Computed values

According to DFT-PBEsol, smithsonite (ZnCO$_3$) has a volume of 9.3 Å³/atom. When it is measured, the volume is 9.39 Å³/atom (diffraction). At the hybrid DFT (HSE06) level, Pb$_9$TiO$_{11}$ (space group No. 75) shows a calculated smallest direct gap of 2.697 eV. At the DFT-PBE level, CuNbO$_3$ (space group No. 148) shows an energy of formation of -1.88 eV/atom. According to DFT-PBEsol, TaSi$_2$C$_3$ (space group No. 156) (under uniaxial strain of +3% in the [0001] direction) has a lattice constant a of 3.141 Å, a lattice constant c of 8.287 Å, a density of 6.405 g/cm³, a mean distance to the nearest neighbour of 1.940 Å, a shortest distance from Si to its first shell of neighbours of 1.908 Å and a longest distance from Si to its first shell of neighbours of 1.981 Å. According to GFN1-xTB (tight binding), ordered GaP$_{0.5}$As$_{0.5}$ (space group No. 160) has a volume of 23.2 Å³/atom. According to DFT (r2SCAN), ScCu2GaO4 (space group P-3m1) (+3% biaxial strain in the (0001) plane) has a calculated band gap of 1.16 eV. According to DFT-PBEsol, YScO3 (space group P3m1) has a volume of 12.1 Å³/atom. At the DFT (r2SCAN) level, Ti$_4$NbC$_2$N$_3$ (space group No. 160) shows a density of states within about 0.2 eV of the Fermi level of 0.377 states/eV per atom. According to DFT-PBEsol, InAlBi2 (space group R3m) (on the lattice of InAlSb2) has a calculated band gap of 0.00 eV. At the DFT-PBE level, marcasite-type RuP$_2$ (space group No. 58) shows a density of 6.133 g/cm³, a mean distance to the nearest neighbour of 2.287 Å, a lattice constant a of 5.141 Å, a lattice constant b of 5.922 Å, a lattice constant c of 2.900 Å and a mean distance from the P site to its 4 nearest neighbours of 2.344 Å. In experiments on it, the density is 6.26 g/cm³ (loellingite, 298 K) and a = 5.117, b = 5.891, c = 2.871 Å (diffraction, on the paper's own axes). According to MACE-MPA-0 (machine-learned potential), Zr2NbCN2 (space group Pm) has a volume of 12.9 Å³/atom. According to DFT (LDA), a 2D sheet of MoSe$_2$ (remark: without LO-TO splitting) has a top optical phonon of 359 cm-1. At the DFT-PBEsol level, a sheet of CdSnI4 (on the lattice of PbSnI4) shows a calculated smallest direct gap of 2.154 eV. At the MACE-MPA-0 (machine-learned potential) level, LaAg$_2$ (space group No. 191) shows a volume of 25.0 Å³/atom. According to PBE0@PBE, Sr$_4$HfO$_6$ (space group No. 167) has a calculated band gap of 6.08 eV. According to DFT (LDA), ZnPbO$_2$ (space group No. 99) has a calculated band gap of 1.57 eV.